Computed values

According to r2SCAN, AsPO5 (space group P212121) has a largest shear thickness coupling k2 of 0.1 %, a largest clamped film e31f of 0.10 C/m² and a largest harvesting figure of 0.1 GPa.

According to HSE06, the O 1s core level of Bi2CuO4 (space group P4/ncc) has a binding energy from the valence band top of 527.23 eV.

At the r2SCAN+U and HSE06 level, ZrVO4 (space group I41md) (remark: has imaginary modes) shows an electronic permittivity of 5.73, a refractive index of 2.39, a birefringence of 0.148, a reflectance below the gap of 0.169, an electronic polarisability of 9.95 Å³ per formula unit and a highest polar longitudinal frequency of 795 cm-1.

At the r2SCAN+rVV10 and HSE06 level, CsCuCl3 (space group P6122) (remark: signs depend on the cell's orientation) shows a piezoelectric stress coefficient (e14) of 0.02 C/m².

According to r2SCAN + spin-orbit coupling, K2CuVSe4 (space group Fddd) (remark: The undoped crystal's own electrons and holes change the coefficient by 10 μV/K or more up to 10¹⁸ per cm³ at 900 K, and the second set's often at heavier doping and lower temperature too. Those values hang on the gap, and on giving electrons and holes the same relaxation time. r2SCAN usually makes a gap too narrow. HSE06 gives these bands a gap of 1.89 eV) has a undoped Seebeck coefficient (600 K) of 307 μV/K and a undoped Seebeck coefficient (900 K) of 276 μV/K.

According to r2SCAN+rVV10 and r2SCAN, Ga2Te2Se (space group Cc) (remark: signs depend on the cell's orientation) has a piezoelectric stress coefficient (e31) of 0.02 C/m², a piezoelectric stress coefficient (e32) of 0.11 C/m², a piezoelectric stress coefficient (e33) of 0.17 C/m² and a piezoelectric stress coefficient (e35) of -0.06 C/m².

According to r2SCAN+rVV10, Ag5In2Cl12 (space group C2/m) has a mean phonon frequency (Ag) of 78 cm-1, a mean phonon frequency (In) of 127 cm-1 and a mean phonon frequency (Cl) of 164 cm-1.

At the PBEsol + spin-orbit coupling level, Sc3P2Te (space group P63/mmc) shows a phonon-limited resistivity at 300 K of 17.0 μΩ cm.

At the r2SCAN+U level, Co(VO)2(PO4)2 (space group P21/c) shows a mean on site force constant (Co) of 184 N/m, a mean on site force constant (V) of 488 N/m, a mean on site force constant (P) of 977 N/m and a mean on site force constant (O) of 335 N/m.

According to r2SCAN+U, alpha-manganese molybdate (remark: without LO-TO splitting) has a top optical phonon of 951 cm-1. As measured, MnMoO4 (C2/m) has a highest zone-centre phonon of 944 cm⁻¹ (powder, Raman spectroscopy).

According to r2SCAN, calcite-type ScBO3 (space group R-3c) has a Frohlich coupling (hole) of 4.6 and a Frohlich coupling (electron) of 3.3.

At the r2SCAN level, LaZr3F15 (space group R3m) shows a strongest Raman line of 649 cm-1, a strongest Raman line percent of area of 29, a strongest Raman line efficiency of 17 ×10⁻⁹ per cm per sr, a total Raman efficiency of 59 ×10⁻⁹ per cm per sr and a mean electronic permittivity of 2.44.